Calculated properties

YNi5 (P6/mmm) | r2SCAN meta-GGA | energy of formation -0.29 eV per atom [measured: formation enthalpy -204.6 kJ/mol (298 K, experimental value quoted from Pasturel et al.)]
V6PdGe (Pm-3) | r2SCAN meta-GGA | energy of formation -0.25 eV per atom
Ni7Ir3 (C2/m) | r2SCAN meta-GGA | energy of formation 0.04 eV per atom
Ni14AlSi (P4/mmm) | r2SCAN meta-GGA | energy of formation -0.18 eV per atom
La3Al2 (Immm) | r2SCAN meta-GGA | energy of formation -0.37 eV per atom
Sc2Ti2O7 (C2/m) | PBE0 | energy of formation -3.48 eV per atom
vacancy-ordered double perovskite rubidium hexachloroplatinate | HSE06 hybrid DFT | energy of formation -1.36 eV per atom [measured: formation enthalpy -1245.6 kJ/mol, or -1.4344 eV/atom (298 K)]
Y7ScO12 (C2/c) | r2SCAN meta-GGA | energy of formation -3.86 eV per atom
Li2Sm2Si3 (Cmcm) | r2SCAN meta-GGA | energy of formation -0.68 eV per atom
Al2WO6 (P42/mnm) | HSE06 hybrid DFT | energy of formation -2.66 eV per atom
AlSiCN (Pmn21) | r2SCAN meta-GGA | energy of formation -0.91 eV per atom
Ga2GeSe (I-42d) | HSE06 hybrid DFT | energy of formation -0.35 eV per atom
Ag3Mg2SbO6 (R-3c) | r2SCAN meta-GGA | energy of formation -1.62 eV per atom
Nd3GaTe2 (C2/m) | HSE06 hybrid DFT | energy of formation -1.38 eV per atom
lithium trivanadate (P21/m) | r2SCAN meta-GGA | energy of formation -2.50 eV per atom
BeHgGe2As4 (I-4) | r2SCANh | energy of formation -0.10 eV per atom
La3FeO6 (Cmc21) | r2SCAN+U | energy of formation -3.30 eV per atom
Na3BaGe3 (C2/m) | r2SCAN meta-GGA | energy of formation -0.34 eV per atom
TmGaO3 (P63cm) | HSE06 hybrid DFT | energy of formation -2.90 eV per atom
Hf4BN3 (Pm-3m) | r2SCAN meta-GGA | energy of formation -1.67 eV per atom
PrNiP (P63/mmc) | r2SCAN meta-GGA | energy of formation -1.24 eV per atom
HfCuSi (Pnma) | r2SCAN meta-GGA | energy of formation -0.64 eV per atom
KNd(CO3)2 (Pc) | r2SCAN+rVV10 | energy of formation -2.34 eV per atom
BaMn(AsO4)2 (C2/m) | r2SCAN+U | energy of formation -1.97 eV per atom